First-principles data

Compound & Space group & System & Functional & Result & experiment \\
\hline
Rh2TaZn & P4/mmm, tetragonal & - & hybrid DFT (HSE06) & incompressibility 190 GPa & - \\
LiSbSe2 & R-3m, rhombohedral & - & DFT (r2SCAN) & E_f -0.7 eV atom⁻¹ & - \\
CsAgCdO2 & C2/m & - & MACE-MPA-0 (machine-learned potential) & average volume per atom 23 A^3/atom & - \\
barium silicide & P4_332, cubic & under biaxial strain of +1.2% in the (001) plane & PET-OMat-S (machine-learned potential) & lowest optical phonon frequency at Γ (imaginary shown as negative) 52.97 cm-1 & - \\
Mo5Nb2Ta & I4/mmm, tetragonal & -1.5% biaxial strain parallel to (001), zero out-of-plane strain & PET-OMat-S (machine-learned potential) & lowest optical phonon frequency at Γ (imaginary shown as negative) 129.8 cm-1 & - \\
dilithium peroxide & P-6m2, hexagonal & - & DFT (LDA) & calculated bandgap energy 1.9 eV & LiO (P63/mmc): optical gap = 3.0 eV (powder, 295 K, UV/Vis diffuse reflectance) \\
BiNa2O6Ta & R3, rhombohedral & at a pressure of 2 GPa & PET-MAD-S 1.6 (machine-learned potential) & average volume per atom 12 A^3/atom & - \\
BaBiInS5Sr & Cmc2_1, orthorhombic & - & DFT (r2SCAN) & mass density 4.919 g cm⁻³; average nearest-neighbour interatomic distance 2.681 Å; length of lattice vector a 4.109 Å; length of lattice vector b 18.28 Å; unit cell dimension c 12.75 Å; average distance between Ba and its 8 nearest neighbours 3.277 Å & - \\
Cu2Pt3 & R-3m, rhombohedral & - & hybrid DFT (HSE06) & average volume per atom 14 A^3/atom & - \\
S6Te2Zr & C2/m, monoclinic & under biaxial strain of -1% in the (001) plane & r²SCAN+D3(BJ) & ΔE vs. the undeformed cell 1.150 meV atom⁻¹; average of the two in-plane principal stresses (tension taken as positive) -0.763 GPa & - \\
zinc-blende ZnSe & F-43m & +1.5% uniaxial strain along [001] & evGW0@PBEsol & calculated bandgap energy 2.5 eV & unstrained ZnSe (sphalerite, F-43m): band gap = 2.58 eV (at Γ) \\
Mg6S8Zr & Fm-3m, cubic & - & DFT-PBEsol & stiffness matrix element C44 44.18 GPa; Poisson's ratio from the Hill-averaged bulk and shear moduli 0.229; polycrystalline longitudinal sound velocity 6.552 km s⁻¹; transverse elastic wave velocity in the polycrystal 3.885 km s⁻¹; elastic Debye temperature θD 483.8 K & - \\